cubic Pd₃Ru (space group Pm3̄m) by PW91 (remark: doubtful) => average DOS within approximately ±0.2 eV of the Fermi level 1.601 states/eV per atom, Fermi-surface average of vF 2.992 10⁵ m/s
cubic NaBaNbBiO₆ (space group F4̄3m) by LAK => average DOS within approximately ±0.2 eV of the Fermi level 0.164 states/eV per atom
MgSc4CdAl2 (space group R-3m) by LDA => average DOS within approximately ±0.2 eV of the Fermi level 0.721 states/eV per atom, Hill-averaged shear modulus GH 46.02 GPa, Young's modulus (Voigt–Reuss–Hill average) 115.6 GPa, elastic stiffness c11 166.3 GPa, elastic stiffness c12 45.57 GPa, elastic stiffness c13 25.04 GPa
CaPd2P2 (space group I4/mmm), +2% biaxial strain in the (001) plane by PBEsol => average DOS within approximately ±0.2 eV of the Fermi level 0.349 states/eV per atom, strain energy per atom 6.350 meV atom⁻¹, average in-plane stress (tensile positive) 3.049 GPa
orthorhombic gold dioxide (space group Cmcm), +1.6% uniaxial strain along [100], other dimensions held by PBE+D3(BJ) => average DOS within approximately ±0.2 eV of the Fermi level 0.778 states/eV per atom, strain energy per atom 3.458 meV atom⁻¹, stress along the uniaxial loading direction (positive for tension) 5.382 GPa
hexagonal LiAg₃ (space group P6₃/mmc) by rSCAN (remark: doubtful) => average DOS within approximately ±0.2 eV of the Fermi level 0.292 states/eV per atom
monoclinic ordered TiSi₀.₇₅Ge₀.₂₅ (space group P2/m), -0.5% biaxial strain in the (001) plane by PBE => average DOS within approximately ±0.2 eV of the Fermi level 0.544 states/eV per atom, strain energy per atom 0.592 meV atom⁻¹, average in-plane stress (tensile positive) -0.845 GPa
TiSSe, 2D sheet, +2.4% uniaxial strain in its plane, at right angles to a shortest lattice vector, other dimensions held by PBEsol (remark: doubtful) => average DOS within approximately ±0.2 eV of the Fermi level 0.190 states/eV per atom
orthorhombic Ti₃Mo₃Al₄ (space group Amm2), +3.38% shear strain between [001] and [100] by r²SCAN => average DOS within approximately ±0.2 eV of the Fermi level 0.370 states/eV per atom
hexagonal Y₂TlP₃ (space group P6̄m2) by PBEsol => average DOS within approximately ±0.2 eV of the Fermi level 0.278 states/eV per atom
rhombohedral ordered Sn₀.₃Si₀.₇ (space group R3m) by PBE (remark: doubtful) => average DOS within approximately ±0.2 eV of the Fermi level 0.041 states/eV per atom
orthorhombic TaMo (space group Cmmm), +2.4% shear strain between [100] and [010] by LDA => average DOS within approximately ±0.2 eV of the Fermi level 0.639 states/eV per atom, Fermi-surface average of vF 7.245 10⁵ m/s, strain energy per atom 1.619 meV atom⁻¹, stress in shear 1.347 GPa
Fe7Co (space group P2/m), -2% uniaxial strain along [010] by PBEsol => average DOS within approximately ±0.2 eV of the Fermi level 0.903 states/eV per atom, spin polarisation near the Fermi level 24.27 %, largest atomic spin magnetic moment 2.353 Bohr magnetons, strain energy per atom 3.380 meV atom⁻¹, stress along the uniaxial loading direction (positive for tension) -4.922 GPa
orthorhombic Mn₃CuZn₄ (space group Cmmm), +2.4% shear strain between [010] and [001] by PBEsol => average DOS within approximately ±0.2 eV of the Fermi level 0.660 states/eV per atom, spin polarisation near the Fermi level -46.83 %, largest atomic spin magnetic moment 2.725 Bohr magnetons, strain energy per atom 1.511 meV atom⁻¹, stress in shear 1.627 GPa
rhombohedral Si₅C₃ (space group R3m), at 2 GPa by r²SCAN => average DOS within approximately ±0.2 eV of the Fermi level 0.265 states/eV per atom
monoclinic TaPtSe₄ (space group P2/m), at 1 GPa by r2SCAN+rVV10 => average DOS within approximately ±0.2 eV of the Fermi level 0.528 states/eV per atom
CrB-type calcium monosilicide (space group Cmcm) by PBE => average DOS within approximately ±0.2 eV of the Fermi level 0.453 states/eV per atom, polarization-averaged intraband plasma energy 2.949 eV, mean ρ0 × λ over crystal directions 25.44 10⁻¹⁶ Ω m²
Nb2ZrO6 (space group Immm), -0.75% biaxial strain in the (001) plane by PBE => average DOS within approximately ±0.2 eV of the Fermi level 1.003 states/eV per atom, strain energy per atom 1.423 meV atom⁻¹, average in-plane stress (tensile positive) -2.712 GPa
face-centered cubic iridium by r²SCAN => average DOS within approximately ±0.2 eV of the Fermi level 0.878 states/eV per atom, Fermi-surface average of vF 8.172 10⁵ m/s, Hill-averaged shear modulus GH 239.8 GPa, Young's modulus (Voigt–Reuss–Hill average) 594.0 GPa, elastic stiffness c11 635.6 GPa, elastic stiffness c12 249.9 GPa; vs measured: shear modulus = 210 GPa (fcc), Young's modulus = 528 GPa (fcc, 293 K), C11 = 580 GPa (single crystal, 300 K), C12 = 249 GPa (fcc)
ZrSeTe, 2D sheet, -2% biaxial strain in its plane by PW91 => average DOS within approximately ±0.2 eV of the Fermi level 0.288 states/eV per atom
orthorhombic TaTiRu₂Rh₂Co₂ (space group Pmmm), -2.4% biaxial strain in the (001) plane by optB88-vdW => average DOS within approximately ±0.2 eV of the Fermi level 1.039 states/eV per atom
NbW3CN3 (space group P3m1) by r²SCAN => average DOS within approximately ±0.2 eV of the Fermi level 0.370 states/eV per atom
monoclinic CoNi₃Ge₄ (space group Pm) by LDA => average DOS within approximately ±0.2 eV of the Fermi level 0.333 states/eV per atom
Ag2MnN2 (space group P-3m1) by LDA (VWN) => average DOS within approximately ±0.2 eV of the Fermi level 0.449 states/eV per atom, spin polarisation near the Fermi level 38.00 %, largest atomic spin magnetic moment 2.261 Bohr magnetons
rhombohedral ordered Hf₀.₅Zr₀.₅C (space group R3̄m), +2.4% biaxial strain in the (11-20) plane by WC => average DOS within approximately ±0.2 eV of the Fermi level 0.151 states/eV per atom, Fermi-surface average of vF 5.955 10⁵ m/s
CdSnP2 (space group R3m) by PBE => average DOS within approximately ±0.2 eV of the Fermi level 0.124 states/eV per atom
In2GaTe2Se (space group P3m1) by PBEsol => average DOS within approximately ±0.2 eV of the Fermi level 0.389 states/eV per atom
RbGaCuAs2 (space group P-4m2), at 2 GPa by PBE (remark: doubtful) => average DOS within approximately ±0.2 eV of the Fermi level 0.215 states/eV per atom
HfPtSiP (space group P4/nmm) by optB88-vdW => average DOS within approximately ±0.2 eV of the Fermi level 0.430 states/eV per atom
hexagonal ordered Ta₀.₈Nb₀.₂C (space group P6̄m2), on the lattice of Ta4NbN5 by PBE => average DOS within approximately ±0.2 eV of the Fermi level 0.714 states/eV per atom
monoclinic TiTa₇ (space group P2/m) by PBE => average DOS within approximately ±0.2 eV of the Fermi level 1.495 states/eV per atom
rock-salt TiN (space group Fm-3m) by PBEsol => average DOS within approximately ±0.2 eV of the Fermi level 0.400 states/eV per atom, Fermi-surface average of vF 7.373 10⁵ m/s, Hill-averaged shear modulus GH 200.7 GPa, Young's modulus (Voigt–Reuss–Hill average) 492.3 GPa, elastic stiffness c11 638.4 GPa, elastic stiffness c12 130.9 GPa; vs measured: shear modulus = 173 GPa (Brillouin scattering), Young's modulus = 345 GPa, C11 = 625 GPa (cubic), C12 = 165 GPa (cubic)